Calculated properties

According to DFT-PBEsol, Sn2BiTaO6 (R-3) has a lowest optical phonon at the zone centre (negative if imaginary) of 46.70 cm⁻¹. According to DFT (LDA), Al2InScAs4 (#156) (+1.5% isotropic strain within the (0001) plane) has a hole mass (harmonic mean over directions) of 0.311 m_e, an energy relative to the unstrained cell of 3.762 meV/atom and a mean in-plane stress, positive in tension of 1.628 GPa. According to HSE06@PBE, Ga3AlO6 (Cm) (-2.4% uniaxial strain along [010]) has a calculated band gap of 4.30 eV. Measurements on Al0.5Ga1.5O3 (alloy, monoclinic beta, C2/m) find a band gap of 5.15 eV (film, XPS energy loss onset). According to DFT-PBE, Co6MgGe6 (#191) has a volume of 13.2 Å³ per atom. In the lab, it shows a volume of 13.27 Å³/atom (diffraction). At the DFT-r2SCAN level, LiNbO3-type manganese titanate (ε_biax = +3% in the (0001) plane, all other strains zero) shows a magnetic moment of 0.00 μB per atom. At the rev-vdW-DF2 level, ordered InSe0.75S0.25 (#156) shows a formation energy of -0.53 eV per atom. According to DFT-PBEsol, rock-salt GeSe (Fm-3m) has an elastic Debye temperature of 345.9 K. At the DFT-PBEsol level, w-BN (P63mc) (-2% biaxial strain in the (11-20) plane) shows a static dielectric constant of 6.6. When unstrained BN (phase not stated) is measured, the static permittivity is 4.2 (ceramic, at 60 Hz). According to DFT (LDA), In2PI (#187) (at 4 gigapascals) has a calculated band gap of 0.00 eV. At the DFT-PBEsol level, ordered W0.75Mo0.25O3 (#75) (-1% isotropic strain within the (001) plane) shows a strain normal to the (001) plane of 0.312 %. According to DFT-PBEsol, ordered Ta0.25Nb0.75Bi (#25) ([001] axis strained uniaxially by +2%) (remark: doubtful) has a density of states within about 0.2 eV of the Fermi level of 0.318 states/eV per atom. At the r2SCAN0 level, wurtzite indium phosphide (#186) shows a calculated band gap of 2.23 eV. As measured, InP (P63mc) has a band gap of 1.42 eV (nanostructure, 300 K, photoluminescence). According to rev-vdW-DF2, a freestanding sheet of HgSnSeTe has a density of states within about 0.2 eV of the Fermi level of 0.342 states/eV per atom. According to CHGNet 0.3.0 (machine-learned potential), tantalum carbide (TaC) (#194) (at 10 gigapascals) has a volume of 11.4 Å³ per atom. When TaC (Fm-3m) at ambient pressure is measured, the volume is 11.04 Å³/atom (diffraction). According to DFT-r2SCAN, ordered Hg0.5Zn0.5S (#8) (+0.8% isotropic strain within the (001) plane) has a longest distance from Hg to its first shell of neighbours of 2.581 Å and a strain normal to the (001) plane of -0.943 %. At the DFT-PBEsol level, ordered Ge0.75Si0.25 (#115) (uniaxial ε_[001] = +2%, ε⊥ = 0) shows an energy relative to the unstrained cell of 3.315 meV/atom and a uniaxial stress, positive in tension of 2.480 GPa.